Computed values

At the r²SCAN level, SiGe (#24) shows a V/N of 21.3 Å^3/atom.

At the MACE-MPA-0 (machine-learned potential) level, Mn3S4 (Fd-3m) (+3.6% biaxial strain in the (111) plane) shows a V/N of 18.3 Å^3/atom.

At the GGA-PBEsol level, CaZn2P2 (P-3m1) (-2% uniaxial strain along [0001]) shows a V/N of 18.3 Å^3/atom. In the lab, unstrained CaZn2P2 (P-3m1) shows a volume of 19.31 Å³/atom (diffraction).

According to LDA, Sn3Si5 (#160) (ε_biax = +0.8% in the (0001) plane) has a V/N of 24.9 Å^3/atom.

According to GGA-PBEsol, SnGe3Se4 (#12) has a V/N of 22.6 Å^3/atom.

At the MACE-MPA-0 (machine-learned potential) level, NiCuAl2 (#123) shows a V/N of 12.5 Å^3/atom.

According to revTPSS, BiTe (#225) has a V/N of 33.2 Å^3/atom. Experimentally, BiTe (Fm-3m) has a volume of 33.85 Å³/atom (diffraction).

At the CHGNet 0.3.0 (machine-learned potential) level, Zn4S3Se (#156) (external pressure of 3 GPa) shows a V/N of 20.2 Å^3/atom.

At the MACE-MPA-0 (machine-learned potential) level, K4CrPtF12 (R-3m) (+1% biaxial strain in the (0001) plane) shows a V/N of 17.8 Å^3/atom.

At the GGA-PBEsol level, AlAsO4 (#82) (ε_biax = -0.8% in the (001) plane) shows a V/N of 16.4 Å^3/atom. Experimentally, unstrained AlAsO4 (P3121) has a volume of 13.63 Å³/atom (293 K, diffraction).

At the PBE+U level, EuZn5Ga (P63/mmc) shows a V/N of 18.3 Å^3/atom.

According to GGA-PBE, Pb2SnTiO6 (I4/m) (-1% biaxial strain in the (100) plane) has a V/N of 13.1 Å^3/atom.

At the GGA-PBEsol level, Nb2MoN3 (#187) shows a V/N of 10.2 Å^3/atom.

According to PET-MAD-S 1.6 (machine-learned potential), In2Ga3NAs4 (#160) has a V/N of 22.3 Å^3/atom.

According to GGA-PBEsol, BaTaO3 (Pm-3m) (+1% biaxial strain in the (111) plane) has a V/N of 13.7 Å^3/atom.

At the PET-OMAD-S (machine-learned potential) level, Sc3In3GaN7 (R3m) (+2.25% biaxial strain in the (0001) plane) shows a V/N of 11.9 Å^3/atom.

At the WC level, YGa2 (#191) shows a V/N of 20.3 Å^3/atom. When it is measured, the volume is 21.10 Å³/atom (diffraction).

At the GGA-PBE level, δ-MoN (P63mc) shows a V/N of 10.1 Å^3/atom. Measurements on MoN (P63mc) find a volume of 10.01 Å³/atom (diffraction).

According to GFN1-xTB (tight binding), WMo3Se8 (#25) (remark: doubtful: it relaxed to a cell whose proportions differ from the given one's by over 8%) has a V/N of 19.7 Å^3/atom.

According to GGA-PBEsol, GaAlP2 (#10) has a V/N of 20.6 Å^3/atom.

At the PET-MAD-S 1.6 (machine-learned potential) level, PbSi4CGe4 (#44) (ε_biax = +3% in the (001) plane) shows a V/N of 21.2 Å^3/atom.

According to GGA-PBE, SrBeTiPb2 (#129) has a V/N of 24.7 Å^3/atom.

According to rSCAN, SrAl2TiO6 (#155) (external pressure of 5 GPa) has a V/N of 9.8 Å^3/atom.

At the CHGNet 0.3.0 (machine-learned potential) level, BeCe2As2Te (P-6m2) (at 3 GPa) (remark: doubtful: it relaxed to a cell whose proportions differ from the given one's by over 8%) shows a V/N of 28.7 Å^3/atom.

At the PET-OMat-S (machine-learned potential) level, InGaO3 (#155) (ε_biax = -0.75% in the (0001) plane) shows a V/N of 11.6 Å^3/atom. In the lab, unstrained InGaO3 (P63/mmc) shows a volume of 11.42 Å³/atom (diffraction).

According to GGA-PBEsol, MoW2N3 (P-62c) has a V/N of 10.0 Å^3/atom.

At the PET-MAD-S 1.6 (machine-learned potential) level, MgZn2O3 (P3m1) (at 8 GPa) shows a V/N of 11.2 Å^3/atom.

According to GGA-PBEsol, Ir3Ge7 (Im-3m) (+0.5% uniaxial strain along [001]) has a V/N of 16.4 Å^3/atom.

According to CHGNet 0.3.0 (machine-learned potential), Ni3Fe (#139) (ε_biax = -1.2% in the (001) plane) has a V/N of 10.9 Å^3/atom. In experiments on unstrained Ni3Fe (Pm-3m), the volume is 11.14 Å³/atom (diffraction).

At the GGA-PBEsol level, GeSb2Se4 (#119) (external pressure of 4 GPa) shows a V/N of 23.9 Å^3/atom.

According to SevenNet-l3i5 (machine-learned potential), Li3VTe3S (R3m) has a V/N of 29.9 Å^3/atom.

According to PET-OMAD-S (machine-learned potential), SiMo4Ge7 (#6) (ε_biax = +4.5% in the (001) plane) has a V/N of 16.3 Å^3/atom.